formula & symmetry & system & method & remark & result & expt. \\
\hline
BeHgZn3Se5 & Imm2 & - & PET-OMAD-S (machine-learned potential) & - & Voigt–Reuss–Hill shear modulus 26.89 GPa; E$_{VRH}$ 70.52 GPa; ν (Hill average) 0.311; speed of sound (longitudinal, polycrystalline) 4.063 km s⁻¹; S-wave velocity of the polycrystalline material 2.126 km s⁻¹; θ$_D$ from elastic constants 251.4 K & - \\
WSSe & P-6m2 & +1% biaxial (0001) strain at constant perpendicular cell length & optB88-vdW & - & theoretical bandgap energy 0.52 eV & WSSe (P3m1): optical gap = 1.89 eV (film, 1 layer, 4 K, reflectance contrast and photoluminescence) \\
AuVF$_6$ & R-3 & uniaxial strain ε = +3% along [0001] & DFT (r2SCAN) & - & theoretical bandgap energy 0.71 eV & - \\
SrPbSn$_2$O$_6$ & I-42m & +3% biaxial (100) strain at constant perpendicular cell length & r2SCANh & - & theoretical bandgap energy 2.50 eV & - \\
ScSCl & Pmmn & - & r2SCAN+D3(BJ) & - & volume 22.9 Å³/atom & - \\
Sn$_3$Pb$_3$S$_2$Te$_4$ & Pm & - & hybrid DFT (HSE06) & - & volume 31.2 Å³/atom & - \\
C4H5N3O2 & P1 & - & vdW-DF-cx & - & m$_h$* (harmonic average over directions) 1.689 m_e & - \\
Ru3Mo4 & I4/mmm & on the lattice of W3Mo4 & HSEsol & - & theoretical bandgap energy 0.00 eV & - \\
LuNi$_4$Ga$_2$Al & R-3m & (10-10) plane strained biaxially by -0.5% & DFT (r2SCAN) & - & lattice parameter a 4.045 Å; lattice constant c 23.21 Å; theoretical density 8.771 g/cm³; mean nearest-neighbor separation 2.421 Å; shortest Ga–neighbor distance in the first coordination shell 2.378 Å; longest center-to-vertex distance in the Ga coordination polyhedron 3.126 Å & - \\
CdAl$_2$SiO$_6$ & R3 & - & DFT (r2SCAN) & doubtful: the result may have an error that comes from the set-up or the analysis & mean radius of the first coordination shell around the aluminum site 1.922 Å & - \\
Hf$_3$Rh$_2$PtAl$_3$ & P-62m & - & DFT (LDA) & - & N(E) within ~0.2 eV of E$_F$ 0.486 states/eV per atom & - \\
Ba$_2$CuNi$_3$P$_8$ & P-4m2 & uniaxial strain ε = -1.2% along [110] & DFT (r2SCAN) & - & N(E) within ~0.4 eV of E$_F$ 0.313 states/eV per atom; E(ε) − E(0) 0.974 meV atom⁻¹; uniaxial stress (+ tensile, − compressive) -1.449 GPa & - \\
KCd$_2$Ge$_2$As$_3$ & R-3m & - & MACE-MPA-0 (machine-learned potential) & - & formation energy per atom -0.05 eV atom⁻¹ & - \\
ZrTiV$_2$Pd$_{12}$ & I4/mmm & - & r2SCAN-L & - & N(E) within ~0.4 eV of E$_F$ 0.557 states/eV per atom; maximum local spin moment 1.574 Bohr magnetons & - \\
copper germanide & I4/mmm & - & LDA (VWN) & - & N(E) within ~0.2 eV of E$_F$ 0.270 states/eV per atom; mean carrier speed at the Fermi energy 8.303 10⁵ m/s & - \\
VMnFe$_4$ & F-43m & - & DFT (r2SCAN) & doubtful & theoretical density 7.080 g/cm³; mean nearest-neighbor separation 2.521 Å; lattice parameter a 6.760 Å; mean distance between the manganese site and the 16 closest atoms 2.833 Å & - \\
Mn$_3$Hg$_3$S$_4$Te$_2$ & P3m1 & - & DFT (r2SCAN) & - & magnetic moment per atom 1.25 Bohr magnetons per atom & - \\
Mg$_2$Ni$_2$Al & Immm & shear strain of +2.25% between the [001] and [100] directions & DFT (r2SCAN) & - & N(E) within ~0.2 eV of E$_F$ 0.421 states/eV per atom; E(ε) − E(0) 1.217 meV atom⁻¹; shear stress τ 1.126 GPa & - \\
Ba8Cu3Au3Zn2 & Fmm2 & Fmm2 order with 25% unlike pairs & r2SCAN+SOC & - & theoretical bandgap energy 0.00 eV & - \\
Ti$_4$CoCu$_8$Al$_3$ & P4/mmm & (001) plane strained biaxially by -1.6% & DFT (r2SCAN) & - & magnetic moment per atom 0.33 Bohr magnetons per atom & - \\
MnFeGe & Pmmn & under an applied pressure of 4 GPa & DFT-PBEsol & - & magnetic moment per atom 1.55 Bohr magnetons per atom & - \\
Mn$_3$FeCo$_4$ & P4/mmm & - & DFT-PBEsol & - & volume 11.1 Å³/atom & - \\
C$_{26}$H$_{12}$Br$_4$FeO$_2$S$_{12}$ & C2/c & - & r2SCAN+D3(BJ) & - & shortest H–neighbor distance in the first coordination shell 1.079 Å; longest center-to-vertex distance in the H coordination polyhedron 1.083 Å & - \\
TaRh$_2$B$_4$ & Immm & - & HSE12 & - & N(E) within ~0.2 eV of E$_F$ 0.156 states/eV per atom & - \\